At the LDA level, Ru3Rh intermetallic [#221] (remark: without LO-TO splitting) shows a top optical phonon of 191 cm-1. At the PET-OMat-S (machine-learned potential) level, TaWMo2P4 [Pmm2] shows a bulk modulus of 211 GPa. According to PBE+D3(BJ), Cs2RbI3 [I4/mmm] (-1.5% uniaxial strain along [001]) has an energy relative to the unstrained cell of 1.098 meV/atom and a uniaxial stress, positive in tension of -0.438 GPa. At the PBEsol+D3(BJ) level, BiSbSeTe2 [R3m] (+3.6% biaxial strain in the (0001) plane) (remark: without LO-TO splitting) shows a top optical phonon of 165 cm-1. According to PBEsol, hafnium zirconium titanium nitride (HfZrTiN3) [#156] has a lattice constant a of 3.136 Å, a lattice constant c of 7.640 Å, a density of 9.176 g/cm³ and a mean distance to the nearest neighbour of 2.190 Å. At the rev-vdW-DF2 level, molybdic anhydride [#63] (+1.2% axial strain in the [001] direction) shows an energy relative to the unstrained cell of 1.498 meV/atom and a uniaxial stress, positive in tension of 3.196 GPa. According to PBE, hafnium(IV) silicate [#216] has a volume of 23 Å³/atom. When HfSiO4 (I41/amd) is measured, the volume is 10.73 Å³/atom (diffraction). According to r2SCAN, scandium gallium aluminum nitride (ScGaAl2N4) [#6] (ε_biax = +3% in the (010) plane) has a volume of 12 Å³/atom. According to PBE, AlBN2 [#156] (ε_biax = -3% in the (0001) plane) has a calculated smallest direct gap of 4.492 eV. According to PBE, In7Ga intermetallic [#65] (-0.75% axial strain in the [100] direction) has a density of states within about 0.2 eV of the Fermi level of 0.454 states/eV per atom and a uniaxial stress, positive in tension of -0.434 GPa. At the PBE level, Ta2N2PCl [#7] (ε_biax = -2% in the (010) plane) shows a longest distance from P to its first shell of neighbours of 2.517 Å and a strain normal to the (010) plane of 1.220 %. According to LDA, Cu4InGa3O8 [C2/m] (-1.6% biaxial strain in the (001) plane) has a lattice constant a of 22.83 Å, a lattice constant b of 2.963 Å, a lattice constant c of 5.305 Å, a density of 6.650 g/cm³, a mean distance to the nearest neighbour of 1.848 Å and a shortest distance from Cu to its first shell of neighbours of 1.792 Å. According to rev-vdW-DF2, tin beryllium sulfide (SnBeS2) [#99] (remark: without LO-TO splitting) has a top optical phonon of 284 cm-1. According to PBEsol, GaSbPAs [#160] (remark: without LO-TO splitting) has a top optical phonon of 368 cm-1. At the PBEsol level, GaAl4As4Bi [#160] shows a density of states within about 0.2 eV of the Fermi level of 0.063 states/eV per atom. At the rSCAN level, titanium hafnium molybdenum carbide (Ti2HfMoC4) [#12] (+1.2% axial strain in the [010] direction) shows a density of states within about 0.2 eV of the Fermi level of 0.316 states/eV per atom.